LDA gives NbOI₂ (space group C2, No. 5) (-3% strain along the [001] axis, no transverse cell relaxation) (remark: doubtful) a calculated minimum direct energy gap of 0.577 eV. SCAN gives AgVTe₂ (space group R3̄m, No. 166) (remark: not the ground state; doubtful: it includes the strain energy of another functional's geometry) an enthalpy of formation of -0.21 eV atom⁻¹. PBEsol predicts that ordered PtGe₀.₅Si₀.₅ (space group P2₁, No. 4) has an electronic DOS in a window of about ±0.2 eV centered on the Fermi energy of 0.301 states/eV per atom. LDA gives CuGaO₂ (space group Pna2₁, No. 33) (remark: doubtful: the gap is so narrow that the bands may be crossed or inverted) a calculated VBM–CBM gap of 0.02 eV. Measurements on it find a band gap of 1.47 eV (powder, diffuse reflectance absorption edge).